First-principles data

* SrNiIn4 in Cmcm, orthorhombic: r2SCAN meta-GGA average volume per atom 23.5 Å³ per atom
* Zn2Zr3O8 in P4332, cubic: HSE06 hybrid DFT average volume per atom 12.8 Å³ per atom
* C14 TaV2, no spin: r2SCAN+rVV10 average volume per atom 14.8 Å³ per atom; vs experiment: TaV2 (Fd-3m): volume 15.29 Å³/atom (diffraction)
* BaSn2Bi in P4/mmm: r2SCAN+rVV10 average volume per atom 31.2 Å³ per atom